* Ti4Rh4As3P [Pm]: DFT-PBEsol volume 14.4 Å³/atom
* C22H18N2O2S4 [P21/c]: r2SCAN+D3(BJ) volume 10.9 Å³/atom; vs expt.: volume = 11.51 Å³/atom (298 K, diffraction)
* Ta4ReSe10 [Cm]: rVV10 volume 22.4 Å³/atom
* Mg2CdSnSe4 [Fmmm]: DFT-PBEsol volume 22.5 Å³/atom
* PbTa6C3Ge4 [R3m]: PET-MAD-S 1.6 (machine-learned potential) volume 17.8 Å³/atom
* C7H5As [Pc]: r2SCAN+D3(BJ)-ATM volume 12.5 Å³/atom
* In2Al3AsSb4 [R3m]: PET-MAD-S 1.6 (machine-learned potential) volume 30.3 Å³/atom
* Hf2PtSi2 [Immm]: OFR2 volume 16.2 Å³/atom